Crystal  Symmetry  System  Theory  Result  observed
InAsO₃  #148  -  hybrid DFT (HSE06)  calculated lowest direct bandgap 1.20 eV  -
GaAs, doped with 10^20.44 cm⁻³ Zn, grown at 1000 °C with anion share 0.69 and 10^−1 bar of hydrogen, annealed at 550 °C  -  -  Ours   (r2SCAN)  log₁₀ of the free-hole density nh in cm⁻³ 20.44; acceptor energy level 0.0222 eV; supersaturation expressed as a chemical potential difference -0.281 eV  -
monoclinic Cu₂GeS₃  -  -  HSE06+D3  net magnetic moment μ 0.00 μ_B/atom  -
B2 FeSi  -  -  DFT (PBE)  density 6.64 g/cm^3; E_coh 5.22 eV/atom; total density of states (TDOS) at EF 0.18 per eV per atom  FeSi (P213): density 6.1 g/cm³ (300 K)
SnZnF₆  #148  -  DFT (r2SCAN)  density 4.66 g/cm^3; energy above the convex hull of competing phases -78 meV/atom; E_coh 3.94 eV/atom  -
Nb3NiSi3  Immm  -  DFT (r2SCAN)  net magnetic moment μ 0.00 μ_B/atom  -
TON-framework SiGeO₄ containing 6 –CF₂– bridges  -  -  Ours   (rVV10)  bulk modulus under hydrostatic strain 33.5 GPa; zero-frequency dielectric constant 4.55; density 2.65 g/cm^3  -
Rh₂CsS₂  #139  -  DFT (PBE)  enthalpy of formation -0.51 eV/atom  -
Cu₄Cs₂O₃  #12  -  hybrid DFT (HSE06)  calculated lowest direct bandgap 2.39 eV  -
SnSc₃N  #221  -  DFT (r2SCAN)  volume per atom 17.6 Å3/atom  -
TlIO₄  #88  -  r2SCAN+rVV10  volume per atom 17.7 Å3/atom  -
Si: silicon with 1 As and 1 B added, and 3 Si removed, structure b7c446  -  -  Ours   (PBEsol)  E − E_initial -0.29 eV  -
Ni4SnGe3  P-6m2  -  DFT (r2SCAN)  enthalpy of formation -0.20 eV/atom  -
layer of Ga₁₇In₁₉N₃₆ 20 nm thick containing strontium impurities  -  -  VASP (PBE)  defect level position above Ev 0.4096 eV; log10 of the Shockley–Read–Hall lifetime -4.28 s  -
UPt3  P63/mmc  -  DFT (r2SCAN)  largest site-resolved magnetic moment 1.74 Bohr magnetons; magnetisation μ0M 0.31 T; magnitude of the spin polarisation P at the Fermi energy 78 %; energy advantage of parallel spin alignment over the best alternative arrangement 14 meV per magnetic atom  ordered moment 0.02 μB (for U, neutron scattering)
Sn₂AuCo  #164  -  r2SCAN+rVV10  enthalpy of formation -0.06 eV/atom  -
WO2  P63/mmc  -  DFT (r2SCAN)  net magnetic moment μ 0.00 μ_B/atom  -
WTa  #129  (102) surface  DFT (PBE)  surface energy per unit area 2.84 J/m²  -
H in Cu containing 2 ppm Ca at 130 °C  -  -  VASP (PBEsol)  migration energy 0.410 eV; trap binding energy Eb 0.172 eV; log₁₀ of the effective diffusivity D_eff in m²/s -11.46; log10 of the permeability in mol m⁻¹ s⁻¹ Pa^(−1/2) -15.18  -
ThNH  #62  (201) surface  r2SCAN+rVV10  valence band maximum below the vacuum level 4.53 eV  -
800-nm-thick Hg-containing Ga₂₀In₁₆N₃₆ with a background doping of 4 × 10¹⁷ cm⁻³  -  -  HSE06 multiphonon and radiative capture in SRH statistics  log10 of the Shockley–Read–Hall lifetime -6.05 s  -
BiBaLi  #194  -  r2SCAN+rVV10  volume per atom 33.0 Å3/atom  -
CaLa2PtGe2  P21/m  (10-1) surface  DFT (r2SCAN)  surface energy per unit area 0.71 J/m²  -
AcCuO₂  #166  -  r2SCAN+rVV10  enthalpy of formation -2.46 eV/atom  -